DFT-PBEsol predicts that Al2 As1 Sb1 (P-4m2) has a theoretical energy band gap of 0.62 eV.
DFT-PBE predicts that rocksalt tantalum carbide(001) (Fm-3m) (6.7 Å film) has an average nearest-neighbor distance of 2.166 Å, a z_max − z_min of the slab's atomic positions of 4.656 Å and a smallest interatomic separation of 2.087 Å.
PET-OMat-S (machine-learned potential) gives the V_Br (q = 0) defect (next to 1 Ge) in Br3 Cs2 Ge2 I3 (Cm) (30-atom cell, from the pure elements) a formation enthalpy of 2.33 eV.
DFT-PBE predicts that the Zn_Ga defect (site 2 of 4) in Al1 Ga2 Sb3 (P1) (1 in 8) has a theoretical energy separation between the highest filled and lowest empty states of 0.000 eV.
DFT-PBEsol predicts that O4 Si1 Sn1(100) (Pmn21) (6.0 Å film) (remark: doubtful: the cells may differ in a second way, such as a distortion that only some of them made, so their differences needn't come from the stated change) has a theoretical Eg^dir of 1.150 eV.
HSE06@PBE gives Al1 Ga1 Sb2 (P-4m2) a theoretical largest spacing between adjacent energy levels near the Fermi level of 1.058 eV and a theoretical energy separation between the highest filled and lowest empty states of 1.058 eV.
AM05 predicts that the (100) surface of Ca2CuO2Cl2 (I4/mmm) (3.8 Å film) has a D(E) averaged from about 0.2 eV below to about 0.2 eV above EF of 0.180 states/eV per atom.
DFT (r2SCAN) gives a two-dimensional crystal of Ge1 S2 Sn1 Te2 (remark: doubtful: it includes the strain energy of another functional's geometry) a ΔHf of -0.14 eV per atom.
DFT (r2SCAN) gives Mo2 Ti1(010) (Fmmm) (9.1 Å film) an E_vac − EF of 4.58 eV.
DFT-PBEsol gives the (100) surface of HfZrC2 (P4/nmm) (8.2 Å film) a surface energy σ of 3.70 J/m^2.
DFT (LDA) gives Hf3 Te8 Ti1 (P2/m) a theoretical energy band gap of 0.00 eV.
hybrid DFT (HSE06) predicts that a sheet of TiSnSe3S (remark: doubtful: this k-mesh is coarse for a metal) has an E_vac − EF of 5.92 eV.
DFT-PBEsol predicts that SrIn2 (P63/mmc) has a lattice parameter along the a axis of 5.002 Å, a c-axis lattice parameter of 7.945 Å, a D_calc of 6.121 g/cc, an average nearest-neighbor distance of 3.089 Å and a smallest interatomic separation of 2.977 Å.
DFT-PBE gives C1 Ge3 Si2(100) (Imm2) (7.2 Å film) an E_vac − EF of 4.63 eV.
r2SCAN+D3(BJ) gives the (100) surface of orthorhombic LaScO3 (Pnma) (11.5 Å film) a surface energy σ of 1.48 J/m^2.
r2SCAN+rVV10 predicts that a two-dimensional crystal of bulk Janus 3R-MoSSe (1 layer) (remark: doubtful) has an ionization potential of 6.21 eV.
MACE-MPA-0 (machine-learned potential) gives C1 N1 Ta1 V1 (Cm) a modulus of rigidity (Hill average) of 108.4 GPa, a Hill Young's modulus EH of 290.3 GPa, a max. Γ phonon freq. (computed cell) of 555.4 cm⁻¹, a ΔH_mix relative to TaVN2 (Pmm2) and TaVC2 (Pmm2) of 31.27 meV atom⁻¹, a ν_VRH of 0.339 and an isotropic aggregate VP of 6.513 km s⁻¹.
DFT-PBEsol gives the V_Zn (q = 0) defect (site 1 of 2) in Mg1 Te2 Zn1 (R3m) (32-atom cell) (remark: doubtful: the moment doesn't fit the electron count, so bands are partly filled on this k-mesh) a total magnetization of the cell of 1.308 μ_B and a largest atomic spin magnetic moment of 0.142 μ_B.
DFT (LDA) gives Mg2GeO4 (I-42d) a volume of 10.8 Å³/atom. In experiments on Mg2GeO4 (Fd-3m), the volume is 10.01 Å³/atom (diffraction).
AM05 predicts that N substituting for C (site 5 of 6) in ZrNb3Si2C6 (P3m1) (16.7% N) has a D(E) averaged from about 0.4 eV below to about 0.4 eV above EF of 0.418 states/eV per atom.
DFT (r2SCAN) gives As1 Ga4 P1 Sb2 (Pm) a lattice parameter along the a axis of 6.790 Å, a b-axis length of 4.120 Å and a c-axis lattice parameter of 7.132 Å.
DFT-PBEsol predicts that N3 Sc2 Y1(10-10) (P-3m1) (5.6 Å film) has an E_vac − EF of 3.77 eV.
DFT-PBE gives Be1 F6 Pd1(11-20) (R-3) (12.0 Å film) a surface energy σ of 0.37 J/m^2.
DFT (LDA) predicts that the V_N (q = 0) defect (site 6 of 6) in Al1 In2 N3 (P3m1) (48-atom cell, from the pure elements) (remark: doubtful: it includes the strain energy of another functional's geometry) has a formation enthalpy of 3.69 eV.